According to PBE, GeO4Ti in F-43m (remark: doubtful) has a computed smallest direct gap of 4.225 eV. According to PBE0, B2GaN4Sc in Cm (lattice fixed to that of GaAlB2N4) has a computed smallest direct gap of 4.693 eV. At the HSE06@PBE level, Ba8NBi4F in C2/m (+1% uniaxial strain along [001]) (remark: doubtful: the step to a band edge, which was taken from another method's bands, may not hold here) shows a computed smallest direct gap of 1.066 eV. According to r²SCAN+D3(BJ), LiSr3SbO6 in R-3c has a computed smallest direct gap of 4.492 eV. According to GW (G0W0@PBE), β-BiI in C2/m (remark: doubtful: the step to a band edge, which was taken from another method's bands, may not hold here) has a computed smallest direct gap of 1.362 eV. As measured, it has a band gap of 0.14 eV (ARPES on cleaved). According to LAK, ordered Ge0.5Sn0.5O2 in Cmmm has a computed smallest direct gap of 1.996 eV. According to GW (G0W0@LDA), zinc-blende ZnSe in F-43m (-1% biaxial strain in the (111) plane) has a computed smallest direct gap of 1.858 eV. Experiment gives unstrained ZnSe (zincblende, F-43m) a band gap of 2.7 eV (298 K). At the PBE level, a 2D form of AsSbSeTe2 shows a computed smallest direct gap of 0.699 eV. At the HSE06@PBE level, barium selenate (BaSeO4) in F-43m shows a computed smallest direct gap of 5.245 eV. At the GW (G0W0@PBE) level, ordered Mg0.5Zn0.5Se in P3m1 (+2.25% [0001] uniaxial strain) shows a computed smallest direct gap of 2.802 eV. According to LAK, Si3Ge2Sn in P3m1 (+2.4% biaxial strain in the (10-10) plane, other dimensions held) (remark: doubtful: the gap is so narrow that the bands may be crossed or inverted) has a computed smallest direct gap of 0.254 eV. At the rSCAN level, Hf2ZrTiO8 in Pmm2 (at 1.5 GPa) shows a computed smallest direct gap of 3.259 eV.